Simulation summary

* Ba7SiO4(BO3)3Br [P63mc]: r²SCAN+rVV10 average volume per atom 16.4 A^3/atom; vs experimental value: volume 16.14 Å³/atom (296 K, diffraction)
* Ag13Ge17Ni48 [P3]: r²SCAN (remark: the magnetic order is undecided) site magnetic moment (max.) 0.06 μB, spontaneous magnetization 0.02 T, magnitude of the spin polarisation of the Fermi-level density of states 25 %, magnetic energy difference ΔE = E_other − EFM (lowest-energy other order) 0.0 meV per magnetic atom
* Ag2S [Cmcm]: r²SCAN+rVV10 average volume per atom 19.4 A^3/atom; vs experimental value: Ag2S (P21/c): volume 18.93 Å³/atom (diffraction)
* AlCo7O12 [R-3]: r²SCAN calculated Eg 1.33 eV